Compound & Symmetry & System & Theory & Remark & Result & observed \\
\hline
titanium aluminium carbide 312 MAX phase & - & - & PET-MAD, harmonic, on a structure that the potential relaxed and DFT didn't & without LO-TO splitting & ω$_{max}$(Γ) 656 cm-1 & highest zone-centre phonon 663 cm⁻¹ (by Raman scattering) \\
Ba2GdInSe5 & Cmc21 & - & r2SCAN & - & formation energy from the elements -1.92 eV atom⁻¹ & - \\
Sr$_2$CuO$_2$Br$_2$ & I4/mmm & - & r2SCAN+U+rVV10, with HSE06's ε∞ & - & static dielectric constant ε$_0$ 8.8 & - \\
dicalcium cuprate & Immm & - & BEEF-vdW & - & v$_L$ 6.65 km s⁻¹; transverse elastic wave velocity 3.75 km s⁻¹; θ$_{Debye}$ 514 K & Debye temperature 521 K (single crystal, calorimetric, heat capacity) \\
ferroelectric lithium metatantalate & - & based on the r2SCAN crystal structure & PBEsol with its own U and V & - & computed VBM–CBM gap 4.65 eV & band gap 4.7 eV \\
Ni-Ta-Al compound Ni$_2$TaAl & Fm-3m & - & vdW-DF3-opt2 & - & formation energy from the elements -0.47 eV atom⁻¹ & - \\
Zr3Al & Pm-3m & - & rev-vdW-DF2 & - & effective isotropic shear modulus μ 56.8 GPa; aggregate Young's modulus 144 GPa; Poisson's ratio of a randomly oriented polycrystal 0.268; elastic stiffness c11 152 GPa; elastic stiffness c12 79.2 GPa; elastic stiffness c13 79.2 GPa & Young's modulus 135 GPa (L1_2) \\
C15 Laves phase TaV$_2$ & - & - & B3LYP & - & unit cell dimension a 7.131 Å & a = 7.16 Å (diffraction) \\
C14 Laves phase NbFe2 & P63/mmc & - & AM05 & - & net spin moment 0.13 μB/atom & - \\
zincblende mercury(II) telluride & - & - & HSEsol & - & computed VBM–CBM gap 0.00 eV & band gap 0 eV (a semimetal, at an unstated temperature) \\
CsCl-type HfRh & - & - & PET-OMat (a learned potential that was trained on PBE), at its own relaxed structure and not DFT's & - & formation energy from the elements -0.83 eV atom⁻¹ & formation enthalpy -191.6 kJ/mol, or -0.9929 eV/atom (experimental value quoted from Topor and Kleppa) \\
chalcopyrite silver gallium diselenide & I-42d & - & r2SCAN+rVV10 & - & formation energy from the elements -0.52 eV atom⁻¹ & formation enthalpy -239.4 kJ/mol (298 K, EMF) \\
YBCO (Ba2YCu3O7) & - & - & r2SCAN+D3, Reuss's bound, as under hydrostatic pressure & - & bulk modulus B$_0$ 127 GPa & bulk modulus 70.8 GPa (295 K, bulk YBCO with microcracks) \\
OsO2 & P42/mnm & - & B3LYP & in its own antiferromagnetic order & net spin moment 0.00 μB/atom & - \\
Ba2InSbSe5 & Cmc21 & - & HSE06 & - & volume 30.5 Å³/atom & volume 29.56 Å³/atom (153 K, diffraction) \\
alpha-titanium carbosilicide & - & based on the r2SCAN crystal structure & RPA & - & bulk modulus B$_0$ 188 GPa & bulk modulus 206 GPa (MAX phase) \\
alpha-molybdic oxide & Pnma & - & r2SCAN+D3 & D3 may have made this false & computed VBM–CBM gap 2.34 eV & band gap 2.9 eV \\
hematite (iron sesquioxide) & - & - & r2SCAN+D3 & - & bulk modulus B$_0$ 214 GPa & bulk modulus 199 GPa (hematite, isothermal, pressure derivative assumed 4, powder XRD) \\
paraelectric SbSI & Pnma & - & B3LYP & it relaxed far from the starting structure; of the electrons alone, at long wavelengths & RI 2.34; birefringence magnitude 1.11 & SbSI (phase not stated): refractive index 3.2 (middle principal value) \\
tetragonal sodium tetrathiophosphate & - & - & HSEsol & the highest polar mode's & zone-center TO phonon frequency 583 cm-1 & - \\
TaMn$_2$ Laves phase & - & - & optB88-vdW & - & unit cell dimension a 4.790 Å; lattice parameter c 7.903 Å & a = 4.806, c = 7.952 Å (diffraction) \\
AgPd(IO$_3$)$_3$ & P-1 & based on the r2SCAN crystal structure & r2SCANh & - & computed VBM–CBM gap 2.83 eV & - \\
1T-SnSe2 & P-3m1 & - & B3LYP & it relaxed far from the starting structure & formation energy from the elements -0.30 eV atom⁻¹ & formation enthalpy -124.7 kJ/mol (298 K) \\
elemental chromium & Im-3m & - & PBE+D3 & - & bulk modulus B$_0$ 220 GPa & bulk modulus 160 GPa (bcc) \\